Computed values

- In2ZnTe4, two-dimensional crystal: GGA-PBE (remark: doubtful: so small a gap may close between the k-points) calculated energy gap 0.07 eV
- CuNiRu (Fmm2, orthorhombic): PET-OMAD-S (machine-learned potential) volume per atom 12.0 Å³/atom
- ThGeO4 (I41/a), -0.75% biaxial strain in the (001) plane: r²SCAN ΔE vs. the undeformed cell 1.430 meV per atom, average in-plane stress (σxx + σyy)/2 (tensile > 0) -2.402 GPa
- TlZn3PAs2 (P-6m2, hexagonal): r²SCAN mean density of states in a window of roughly ±0.2 eV centred on EF 0.434 states/eV per atom
- Pb2Si2CGe3 (Amm2, orthorhombic), on the lattice of Sn2Si2CGe3: GGA-PBEsol average nearest-neighbour interatomic distance 2.271 angstrom, mean first-shell distance at the Pb site 2.682 angstrom
- TaKS3 (R3m, rhombohedral): PET-OMAD-S (machine-learned potential) (remark: doubtful) bulk modulus B 86 GPa
- GaInScN3 (P3m1, trigonal), -2.4% biaxial strain in the (10-10) plane: GGA-PBEsol (remark: doubtful) hole eff. mass (directional harmonic avg.) 0.663 m_0
- PbSi2 (C2/m): GGA-PBE calculated density 5.503 g/cm³, average nearest-neighbour interatomic distance 2.469 angstrom, lattice constant a 13.87 angstrom, unit cell dimension b 4.195 angstrom, lattice constant c 6.034 angstrom, cell angle beta (conventional cell) 115.1 °
- BaSnHf2O6 (P4/mmm): GGA-PBEsol volume per atom 14.0 Å³/atom
- Al6PAs5 (Cm, monoclinic): DFT-LDA calculated direct band gap 1.820 eV
- Sn2SbPCl2, two-dimensional crystal: r²SCAN hole eff. mass (directional harmonic avg.) 0.172 m_0
- delta′-NbN, +2.4% biaxial strain in the (0001) plane: PET-MAD-S 1.6 (machine-learned potential) volume per atom 11.2 Å³/atom; vs measured: unstrained NbN (P63/mmc): volume = 10.55 Å³/atom (diffraction)
- rock-salt RbBr (Fm-3m), at 2 GPa: DFT-LDA electron effective mass m* 0.34 m_0
- Sc4N3F3 (C2), +2% uniaxial strain along [100]: GGA-PBEsol longest center-to-vertex distance in the N coordination polyhedron 2.260 angstrom, ⟨ε⊥⟩ -0.983 %
- TiZrHfO6 (P3m1, trigonal): DFT-LDA hole eff. mass (directional harmonic avg.) 0.713 m_0
- AgAsO3 (R3m, rhombohedral): GGA-PBE (remark: doubtful: the cell is unstable against strain in DFT) C11 -7.06 GPa, C12 53.45 GPa, C13 -0.42 GPa, C33 20.64 GPa, C44 -33.67 GPa
- InB2Sb3 (P3m1): PET-OMAD-S (machine-learned potential) C44 6.87 GPa
- InPd2Mg (Fm-3m, cubic): GGA-PBE lowest zone-centre optic mode frequency (negative when imaginary) 100.7 cm-1
- ordered Cd0.625Hg0.375Te (Pm, monoclinic), +3% biaxial strain in the (010) plane: DFT-LDA lattice constant a 8.093 angstrom, unit cell dimension b 4.421 angstrom, lattice constant c 15.36 angstrom, calculated density 6.600 g/cm³, average nearest-neighbour interatomic distance 2.810 angstrom, shortest Hg–neighbor distance in the first coordination shell 2.816 angstrom
- L10 PdFe, at 7.5 GPa: PET-OMat-S (machine-learned potential) (remark: without LO-TO splitting) highest-frequency Γ mode without LO–TO splitting 266 cm-1
- BiCr2SrO6 (R3, rhombohedral): r²SCAN highest spin magnetic moment among all atomic sites 2.650 μ_B
- β-GaS: PBE0@PBE calculated direct band gap 3.226 eV; vs measured: smallest direct gap = 3.05 eV (hexagonal)
- ordered CuAlSe1.5Te0.5 (C2, monoclinic), +0.8% uniaxial strain along [100]: GGA-PBEsol calculated energy gap 0.91 eV
- ZrPbO3 (P4mm, tetragonal): GGA-PBEsol volume per atom 14.4 Å³/atom; vs measured: ZrPbO3 (Pbam): volume = 14.25 Å³/atom (300 K, diffraction)